First-principles data

r²SCAN gives the tantalum niobium carbide TaNb2C3 (Immm, #71) a theoretical density of 9.95 g/cm^3, a formation energy with respect to competing phases of 15 meV/atom, an atomisation energy per atom of 7.93 eV per atom and a N(EF) of 0.33 per eV per atom. r²SCAN predicts that the Zr3GeSi (110) surface (Cmmm, #65) has a work function Φ of 3.69 eV. r²SCAN predicts that a (20-21)-oriented surface of LaNi2Al3 intermetallic (P6/mmm, #191) (non-spin-polarized) has a work function Φ of 3.63 eV. r2SCAN+rVV10 predicts that a (0001)-oriented surface of calcium lead sulfide Ca3PbS4 (R-3m, #166) has a VBM depth below vacuum (semi-local functional) of 4.23 eV and a semilocal EA of 1.78 eV. Measurements on K2ZnSe2 (Ibam) find a band gap of 3.4 eV (powder, diffuse reflectance). G0W0 with spin-orbit coupling predicts that K2ZnSe2 (Ibam) has a calculated bandgap of 3.91 eV. Experiment gives CuAlS2 (I-42d) a volume of 18.57 Å³/atom (diffraction). r²SCAN predicts that chalcopyrite copper aluminum sulfide has an atomic volume of 18.4 A^3/atom. As measured, AlN (P63mc) has a cohesive energy of 1113 kJ/mol (heats of formation). As measured, AlN (wurtzite, P63mc) has a density of 3230 kg/m³ (300 K). r²SCAN predicts that aluminum nitride (F-43m, #216) has a theoretical density of 3.26 g/cm^3, a formation energy with respect to competing phases of 24 meV/atom and an atomisation energy per atom of 5.80 eV per atom. r²SCAN gives a (010)-oriented surface of magnesium niobium oxide MgNb4O10 (P1, #1) (remark: may be polar) a surface energy of 1.23 J/m2. DD-RSH-CAM with spin-orbit coupling predicts that the cesium copper sulfide CsCu3S2 (C2/m, #12) has a calculated Eg^dir − Eg (DD-RSH-CAM) of 0.01 eV. r²SCAN predicts that the gold tin fluoride Au2SnF8 (P-1, #2) has an atomic volume of 14.9 A^3/atom. r²SCAN gives a (116)-oriented surface of Sc4NiIr3 intermetallic (I4/mmm, #139) a work function Φ of 3.77 eV. GW (G0W0 from r2SCAN) gives the magnesium cadmium selenide MgCd2Se3 (Imm2, #44) (start: r²SCAN) a calculated bandgap of 2.53 eV. r²SCAN predicts that the zirconium aluminum carbide Zr4AlC3 (P63/mmc, #194) has a theoretical density of 5.81 g/cm^3, a formation energy with respect to competing phases of 16 meV/atom, an atomisation energy per atom of 7.04 eV per atom and a N(EF) of 0.18 per eV per atom. r²SCAN predicts that ZnAlSbTe (R3m) has an atomic volume of 29.1 A^3/atom. r²SCAN gives Al2Ge2O7 (P21/c, #14) a clamped-ion permittivity ε∞ computed with the r2SCAN functional of 3.03. DD-r2SCANH with spin-orbit coupling predicts that Mg3Se2S (Cc, #9) has a calculated bandgap of 4.72 eV. r²SCAN predicts that TiSn4O10 (P42/mnm) has a bulk modulus K of 213 GPa. a calculation of effective masses (r2SCAN on HSE06's structure, without spin-orbit coupling) predicts that ordered Ga0.5Al0.5N (P3m1, #156) has a m*_DOS,e of 0.25 m0, a m*_DOS,h of 2.80 m0, a mean hole effective mass mh* of 1.68 m0, a smallest splitting between the lowest and next conduction bands near the conduction band minimum of 2.75 eV, an effective electron mass mn* in the direction of lowest mass of 0.25 m0 and an effective electron mass mn* in the direction of largest mass of 0.26 m0. HSE06 gives Sr3In(BO3)3 (R-3, #148) a ΔHf of -2.71 eV per atom. HSE06 gives the gadolinium bismuth sulfide GdBiS3 (Pnma, #62) a calculated bandgap of 2.44 eV. When BaZrO3 (Pm-3m) is measured, the band gap is 4.74 eV (cubic perovskite, UV-visible transmittance). r2SCAN0 gives cubic BZO (Pm-3m, #221) a calculated bandgap of 5.88 eV. r2SCAN+rVV10 predicts that FeAsTe (P21/c) has an ε_static (point-charge screening) of 30.4. r²SCAN gives Hf15NbC8N8 (P1, #1) a shear modulus of 196 GPa and a Young's modulus E of 472 GPa. r²SCAN predicts that Mn28Ni intermetallic (I-43m, #217) has a ΔHf of 0.06 eV per atom.